DFT results

Compound, Space group, Theory, Remark, Result, measured
OsAsSe, P21/c, r2SCAN, -, volume 17.8 Å³ per atom, -
In₃Li₃Mn₂O₈, "C222, No. 21", r2SCAN+U, -, largest atomic moment 4.25 μB; magnetisation 0.00 T; lead of parallel spins over the best other order -29 meV per magnetic atom, -
Co₃Li₃O₁₂Te₂, "P1̄, No. 2", r2SCAN+U, the magnetic order is undecided, net magnetic moment 0.20 μB per atom, -
CuLi₂P, "Cmcm, No. 63", HSE06, -, volume 14.7 Å³ per atom, CuLi2P (P-3m1): volume = 13.68 Å³/atom (diffraction)
H₁₂LiMg₃Mn₂, "R3̄m, No. 166", r2SCAN, -, formation energy -0.18 eV per atom, -
Y2CoRu3Si4, P-4m2, r2SCAN, -, density 6.74 g/cm³; energy above competing phases 14 meV/atom; cohesive energy 5.96 eV/atom; states at Fermi level 0.44 per eV per atom, -
AlCuP₂Se₆, "P3̄1c, No. 163", HSE06, -, theoretical band gap 1.85 eV, -
F₆HgLuRb, "P6̄, No. 174", r2SCAN, -, density 7.76 g/cm³; energy above competing phases 50 meV/atom; cohesive energy 4.33 eV/atom, -
AlRbSi, "P4/nmm, No. 129", r2SCAN+rVV10, -, density 2.96 g/cm³; cohesive energy 3.26 eV/atom; states at Fermi level 0.155 per eV per atom, -
KMnCl3, Imma, r2SCAN+rVV10, -, net magnetic moment 0.00 μB per atom, -
PtRb₂S₂, "Immm, No. 71", r2SCAN+rVV10, -, shear modulus 22 GPa; Young's modulus 55 GPa, -
perovskite CaFeO₃, "Pnma, No. 62", r2SCAN, the magnetic order is undecided, size of the spin polarisation at Fermi level 3 %, -